HfGeO4 (space group I-4m2)
functional: PET-OMat-S (machine-learned potential)
C$_{44}$: 46.64 GPa
Voigt-Reuss-Hill Poisson ratio ν$_{VRH}$: 0.350
v$_L$ (polycrystal): 6.020 km/s
polycrystalline shear wave velocity: 2.889 km/s
Debye temperature from elastic constants: 415.4 K

ordered WS$_{0.5}$Se$_{1.5}$, 2D form, +1.6% in-plane uniaxial strain perpendicular to the shortest lattice vector
functional: PBEsol
hole effective mass (harmonic mean over directions): 0.432 m0
E$_{strain}$: 2.885 meV/atom
uniaxial stress as force per unit width (positive for tension): 1.988 N/m

2H-tungsten ditelluride (space group P6$_3$/mmc, no. 194), ε$_{biax}$ = -1.5% in the (0001) plane
functional: PBE0
theoretical E$_g$^dir: 2.340 eV

ordered In$_{0.25}$Ga$_{0.75}$N (space group Cm, no. 8), ε$_{biax}$ = +0.5% in the (100) plane
functional: HSE06@PBE
theoretical band gap: 1.9 eV
measured: In0.25Ga0.75N (alloy, P63mc): band gap = 2.55 eV (film, 105 nm, 295 K, optical transmission)

YScInN$_3$ (space group P3m1, no. 156)
functional: MACE-MPA-0 (machine-learned potential)
C$_{44}$: 86.28 GPa
Voigt-Reuss-Hill Poisson ratio ν$_{VRH}$: 0.243
v$_L$ (polycrystal): 6.856 km/s
polycrystalline shear wave velocity: 3.994 km/s
Debye temperature from elastic constants: 560.2 K

WGeSi (space group Cmcm, no. 63), ε$_{biax}$ = +1% in the (010) plane
functional: PBE
atomic volume: 15 Å^3/atom

EuCo$_2$Al$_9$ (space group P6/mmm, no. 191), at a pressure of 15 GPa
functional: PBE
remark: doubtful
D(E) averaged from about 0.4 eV below to about 0.4 eV above E$_F$: 0.453 states/eV per atom
spin polarization ratio near the Fermi energy: 56.56 %

AgCd2AlS4 (space group Pmn21)
functional: PBEsol
atomic volume: 23 Å^3/atom

lithium metaarsenite (LiAsO$_2$) (space group R-3m, no. 166)
functional: SevenNet-l3i5+D3(BJ) (machine-learned potential)
E$_{form}$: -1.2 eV/atom

ordered Hf$_{0.5}$Zr$_{0.5}$Cl$_4$ (space group P2, no. 3)
functional: PBE
remark: doubtful
hole effective mass (harmonic mean over directions): 2.152 m0

LaAlH$_6$ (space group R-3m, no. 166), ε$_{biax}$ = +0.5% in the (0001) plane
functional: rSCAN
theoretical band gap: 2.9 eV

ordered Sn$_{0.5}$Si$_{0.5}$O$_2$ (space group Cmmm, no. 65), biaxially strained by +1.5% in the (010) plane, cell otherwise fixed
functional: PW91
theoretical band gap: 0.9 eV

WMoTe4 (space group Pmma), -1% uniaxial strain along [001]
functional: PBE0@PBE
theoretical E$_g$^dir: 1.918 eV

CdSiN2 (space group R3m), at 4 GPa
functional: rSCAN
theoretical band gap: 0.0 eV

KMgLaMoO6 (space group F-43m)
functional: HSE06@PBE
theoretical E$_g$^dir: 3.856 eV

rock salt indium nitride (space group Fm-3m, no. 225)
functional: PBE
remark: doubtful: the gap is so narrow that the bands may be crossed or inverted
theoretical E$_g$^dir: 0.870 eV
measured: InN (P63mc): band gap = 0.7 eV (approximate)

TaMoS$_4$, 2D form, biaxial in-plane strain ε = +3%
functional: PET-OMat-S (machine-learned potential)
E$_{strain}$: 23.62 meV/atom
mean in-plane 2D stress (positive = tensile): 3.848 N/m

BiMn$_2$SbO$_6$ (space group R3, no. 146), ε$_{biax}$ = +0.75% in the (0001) plane
functional: PBEsol
ε$_⊥$ (normal to the (0001) plane): -0.628 %

monoclinic lithium zirconate (space group C2/c, no. 15), biaxially strained by +1% in the (001) plane, cell otherwise fixed
functional: RPBE
theoretical E$_g$^dir: 3.882 eV
measured: unstrained Li2ZrO3 (C2/c): smallest direct gap = 5.5 eV (powder, UV-vis diffuse reflectance)

NbCo2 (space group P6422), at 4.5 GPa
functional: PBE
D(E) averaged from about 0.2 eV below to about 0.2 eV above E$_F$: 1.221 states/eV per atom
spin polarization ratio near the Fermi energy: -38.86 %
largest on-site spin moment: 0.267 μB

Ti3V2N5 (space group R-3m), at 15 GPa
functional: r2SCAN
atomic volume: 9 Å^3/atom

ordered Si$_{0.5}$Sn$_{0.5}$ (space group Pmma, no. 51), ε$_{biax}$ = +0.75% in the (001) plane
functional: PBE
remark: doubtful
D(E) averaged from about 0.2 eV below to about 0.2 eV above E$_F$: 0.062 states/eV per atom

ordered Mo$_{0.25}$W$_{0.75}$ (space group Fm-3m, no. 225), ε$_{biax}$ = -2% in the (001) plane
functional: PBEsol
remark: doubtful: the k-mesh, or the interpolation on it, may be too coarse
D(E) averaged from about 0.2 eV below to about 0.2 eV above E$_F$: 0.512 states/eV per atom
⟨v$_F$⟩: 5.579 10⁵ m/s

Ta$_2$WC$_3$ (space group C2/m, no. 12)
functional: r2SCAN+SOC
remark: doubtful: it includes the strain energy of another functional's geometry
E$_{form}$: -0.4 eV/atom